Computed values

Calculations on Ga3AlSb4 in P-43m (at 8 GPa) with r2SCAN (remark: doubtful: the differences between the cells may be largely numerical noise or rounding) yield a lowest optical phonon at the zone centre (negative if imaginary) of 52.21 cm⁻¹.
Calculations on Ba8Sb3As in Amm2 with r2SCAN yield a density of states within about 0.4 eV of the Fermi level of 0.552 states/eV per atom, a highest zone-centre vibration of the computed cell of 114.6 cm⁻¹ and an energy of mixing from Ba2As and Ba2Sb in the I4/mmm structure of 7.316 meV/atom.
With r2SCAN, we obtain for SrCaN12 in F222 a highest zone-centre vibration of the computed cell of 2185 cm⁻¹ and an energy of mixing from SrN6 and CaN6 in the Fddd structure of 2.316 meV/atom.
Calculations on La7In in Fm-3m (+4.5% uniaxial strain along [110]) with r2SCAN yield a density of states within about 0.2 eV of the Fermi level of 1.345 states/eV per atom, an energy relative to the unstrained cell of 5.858 meV/atom and a uniaxial stress, positive in tension of 1.292 GPa.
With r2SCAN, we obtain for divanadium carbide in R-3m a volume of 11.0 Å³ per atom. As measured, V2C (Pbcn) has a volume of 10.99 Å³/atom (diffraction).
With r2SCAN, we obtain for Tl4IrO4 in C2/m (remark: doubtful: two programs disagree under PBEsol) a density of states within about 0.2 eV of the Fermi level of 0.138 states/eV per atom.
Calculations on Al6As5Sb in P3m1 (-1.5% biaxial strain in the (0001) plane) with HSE06 yield a calculated smallest direct gap of 1.564 eV.
With MS2, we obtain for Sc3IrRh2Ga3 in P-62m a calculated band gap of 0.00 eV.
Calculations on Bi2S2Se in R-3m with HSE06+D3(BJ) yield a volume of 25.6 Å³ per atom.
With r2SCAN+rVV10, we obtain for AuC2N3 in Cmcm (+2.4% biaxial strain in the (001) plane, other dimensions held) a calculated band gap of 2.57 eV.
Calculations on GaBF4 in I-42m with PBEsol yield a mean electron mass of 0.84 electron masses.
With PBEsol, we obtain for V2Os3 in I4/mmm a volume of 13.6 Å³ per atom.
Calculations on ZrTi7N4 in Imm2 with r2SCAN yield a volume of 12.8 Å³ per atom.
Calculations on LaCo3Pd2 in Cmmm with r2SCAN yield a net moment of 0.84 μB per atom.
Calculations on Co4Ni in Immm (+2.4% biaxial strain in the (100) plane) with r2SCAN yield a lattice constant a of 2.435 Å, a lattice constant b of 3.590 Å, a lattice constant c of 12.69 Å, a density of 8.818 g/cm³, a mean distance to the nearest neighbour of 2.435 Å and a shortest distance from Ni to its first shell of neighbours of 2.435 Å.
With r2SCAN, we obtain for InPS3Se in P1 (-1.5% uniaxial strain along [001]) an energy relative to the unstrained cell of 0.736 meV/atom and a uniaxial stress, positive in tension of -0.584 GPa.